Calculated properties

C₂H₃N₅O₂ (#19) by rVV10 (remark: doubtful) -> cell parameter a 3.480 Å [experiment: a = 3.607, b = 9.299, c = 14.057 Å (293 K, diffraction, on the paper's own axes)]
NbTa5Mo6 (Immm) by BEEF-vdW -> density of electronic states g(E) within roughly 0.4 eV on either side of the Fermi level 0.761 states/eV per atom